In experiments on unstrained Ti2CGe (211 MAX phase, P63/mmc), the resistivity is 30 μΩ cm (300 K). GGA-PBEsol gives MAX-phase Ti$_{2}$CGe (uniaxially strained by +1.5% along [0001], zero transverse strain) an intrinsic resistivity at 300 K of 16.6 μΩ cm. GGA-PBEsol predicts that Hf1 N2 Ta1 (space group P$\bar{6}$m2) (using the HfMoN$_{2}$ cell parameters) has an intrinsic resistivity at 300 K of 18.2 μΩ cm. In the lab, NiB (Cmcm) shows a resistivity of 50 μΩ cm (298 K). GGA-PBEsol predicts that nickel monoboride (NiB) (space group Cmcm) has an intrinsic resistivity at 300 K of 10.2 μΩ cm. Measurements on unstrained Re (hexagonal, P63/mmc) find a resistivity of 19.3 μΩ cm (298 K). GGA-PBEsol gives hcp rhenium ((0001) plane strained biaxially by -2.4%) an intrinsic resistivity at 300 K of 9.9 μΩ cm. Experimentally, LaTe (NaCl type, Fm-3m) at ambient pressure has a resistivity of 50 μΩ cm. GGA-PBEsol predicts that rock-salt LaTe (space group Fm-3m) (at 4.5 GPa) (remark: doubtful) has an intrinsic resistivity at 300 K of 19.9 μΩ cm. GGA-PBEsol gives Ta1 Ti1 W2 (space group P4/mmm) an intrinsic resistivity at 300 K of 12.2 μΩ cm. r²SCAN predicts that Mo2 W1 (space group P$\bar{3}$m1) has an intrinsic resistivity at 300 K of 5.5 μΩ cm. GGA-PBEsol gives Re1 Ta1 (space group P4/nmm) an intrinsic resistivity at 300 K of 21.0 μΩ cm. r²SCAN gives PtSn2 (space group Fm-3m) (on the lattice of PtAl2) an intrinsic resistivity at 300 K of 12.5 μΩ cm. GGA-PBEsol predicts that Ge1 Nb1 Si3 W1 (space group P4mm) has an intrinsic resistivity at 300 K of 17.3 μΩ cm. GGA-PBEsol predicts that Cu3Au-type TiZn$_{3}$ has an intrinsic resistivity at 300 K of 19.2 μΩ cm. r²SCAN predicts that ZrTaCN (space group P3m1) has an intrinsic resistivity at 300 K of 23.5 μΩ cm. GGA-PBEsol gives Sn3 Y1 (space group Pm$\bar{3}$m) (using the YIn$_{3}$ cell parameters) an intrinsic resistivity at 300 K of 17.4 μΩ cm. r²SCAN gives Nb2 Ta1 (space group Fd$\bar{3}$m) an intrinsic resistivity at 300 K of 30.0 μΩ cm. As measured, unstrained Al1 Na1 Si1 (tetragonal anti-PbFCl type, P4/nmm) has a resistivity of 19700 μΩ cm (along c, 300 K, electrical transport). GGA-PBEsol predicts that Al1 Na1 Si1 (space group P4/nmm) ((001) plane strained biaxially by +2%) (remark: doubtful) has an intrinsic resistivity at 300 K of 87.1 μΩ cm. GGA-PBEsol predicts that C1 Hf1 Zr1 (space group R3m) has an intrinsic resistivity at 300 K of 22.2 μΩ cm. In experiments on unstrained Ti (α hcp, P63/mmc), the resistivity is 42 μΩ cm. GGA-PBEsol predicts that alpha-titanium (under biaxial strain of -2.4% in the (0001) plane, other dimensions fixed) has an intrinsic resistivity at 300 K of 42.8 μΩ cm. GGA-PBEsol gives ordered Ti$_{0.5}$Hf$_{0.5}$C (space group P4/mmm) an intrinsic resistivity at 300 K of 17.5 μΩ cm. Experiment gives Hf (P63/mmc) a resistivity of 29.4 μΩ cm (273 K, electrical conductivity). r²SCAN gives Hf (space group Fm-3m) an intrinsic resistivity at 300 K of 30.2 μΩ cm. GGA-PBEsol predicts that TiTa2C3 (space group I4/mmm) has an intrinsic resistivity at 300 K of 14.5 μΩ cm. Measurements on ZnCu (Pm-3m) find a resistivity of 5 μΩ cm. r²SCAN predicts that ZnCu (space group P63/mmc) has an intrinsic resistivity at 300 K of 3.9 μΩ cm. GGA-PBEsol gives Mg2 Zn1 (space group Fm$\bar{3}$m) an intrinsic resistivity at 300 K of 5.3 μΩ cm. Experimentally, TiC (Fm-3m) at ambient pressure has a resistivity of 58.8 μΩ cm (298 K). GGA-PBEsol gives rock-salt TiC (space group Fm-3m) (at 6 GPa) an intrinsic resistivity at 300 K of 11.3 μΩ cm. When Ga (orthorhombic, Cmce) at ambient pressure is measured, the resistivity is 13.6 μΩ cm. GGA-PBEsol gives gallium-I (under 10 GPa) an intrinsic resistivity at 300 K of 10.3 μΩ cm. When Ba (Im-3m) at ambient pressure is measured, the resistivity is 33.2 μΩ cm (polycrystal, 293 K, handbook value). GGA-PBEsol gives Ba (space group Im-3m) (at 1.5 GPa) an intrinsic resistivity at 300 K of 31.6 μΩ cm. Measurements on unstrained CaSi2 (3-layer polytype, R-3m) find a resistivity of 33.2 μΩ cm (polycrystal, 273 K). GGA-PBEsol gives tr3-calcium disilicide (-1.2% strain applied along the [1$\bar{1}$00] axis) an intrinsic resistivity at 300 K of 33.3 μΩ cm. Experiment gives unstrained VB2 (P6/mmm) a resistivity of 13 μΩ cm (295 K, handbook value). r²SCAN gives hexagonal vanadium diboride (-0.75% strain applied along the [11$\bar{2}$0] axis) an intrinsic resistivity at 300 K of 8.1 μΩ cm. GGA-PBEsol predicts that L12 ScGa$_{3}$ ((111) plane strained biaxially by -1.5%) has an intrinsic resistivity at 300 K of 11.6 μΩ cm. Experimentally, HfC (Fm-3m) has a resistivity of 37 μΩ cm (298 K). r²SCAN predicts that B1 hafnium carbide has an intrinsic resistivity at 300 K of 13.1 μΩ cm. GGA-PBEsol gives Ir1 Nb1 Pt1 Ru1 (space group P4mm) an intrinsic resistivity at 300 K of 17.5 μΩ cm. GGA-PBEsol gives hexagonal molybdenum phosphide (-1.5% strain applied along the [1$\bar{1}$00] axis) an intrinsic resistivity at 300 K of 10.1 μΩ cm. r²SCAN gives Al2 Ir1 Rh1 (space group P4/mmm) an intrinsic resistivity at 300 K of 5.5 μΩ cm.